Simulation summary

a CsCrCl₃(010) slab [C2/m] (14.2 Å thick film) was studied in PBEsol (remark: not the ground state), where its E_vac − E_F equals 3.62 eV.
ordered W₀.₅Mo₀.₅O₃ [P4mm] was studied in PBE, where its average volume per atom equals 14.4 Å^3/atom.
Within SevenNet-l3i5 (machine-learned potential), the (100) surface of In2SbAs [P-4m2] (11.4 Å film) is found to have a surface energy per unit area of 0.34 J/m².
Within r2SCAN, a CoCuSi₄(112̄0) slab [R3̄m] (3.9 Å thick film) (remark: doubtful: it includes the strain energy of another functional's geometry) is found to have a surface energy per unit area of 1.36 J/m².
In experiments on bulk HgSe (F-43m), the band gap is 0.0 eV (zero-gap material). Within HSE06, a zinc-blende HgSe(110) slab (4.4 Å thick film) is found to have a calculated E_g (direct) of 1.890 eV.
The point defect Li_Hg in HgZnSTe [R3m] (1/7 substitution) was studied in MACE-MPA-0 (machine-learned potential), where its energy of substitution equals -1.66 eV.
Within PBEsol, an ordered NiSi₀.₅Ge₀.₅(010) slab [Pmc2₁] (11.3 Å thick film) is found to have a mean nearest-neighbour distance of 2.283 Å, a geometric slab thickness excluding atomic radii of 9.870 Å and a minimum atomic pair distance r_min of 2.215 Å.
Within PBEsol, Rb3NaF4 [Pm-3m] is found to have an electron band mass of 0.52 m_0.
Within PBE, W₃Au [Fm3̄m] is found to have a heat of formation of 0.55 eV per atom.
In experiments on WS2 (R3m), the ionisation energy is 5.74 eV (film, 1 layer). A sheet of 3R-WS2 [R3m] (1 layer) was studied in optB88-vdW, where its ionization energy equals 6.04 eV.
Within PBEsol, AgLiCl2 [R-3m] is found to have a calculated band gap of 2.44 eV.
Within BLYP, the point defect O_F in Cs₂TiF₆ [P3̄m1] (8.33% O substitution) is found to have a M_tot per cell of 1 μB and a max. atomic spin moment m_s of 0.929 μB.
Experimentally, GaP0.5As0.5 (alloy, F-43m) has a smallest direct gap of 2.04 eV (polycrystal, 1e+17 carriers per cm³, 300 K, electroreflectance). Within HSE06@PBE, the (11-20) surface of CuPt-ordered Ga2PAs [R3m] (8.0 Å film) is found to have a calculated E_g (direct) of 2.171 eV.
Within r2SCAN, a ScInO₃(0001) slab [R3̄] (4.8 Å thick film) is found to have an electron affinity χ of 2.95 eV.
Within PBE+D2, the (001) surface of GaAl2 [I4/mmm] (11.7 Å film) is found to have an E_vac − E_F of 4.26 eV.
In₂Ga₃AlSb₆ [Cm] was studied in PBEsol, where its heat of formation equals -0.08 eV per atom.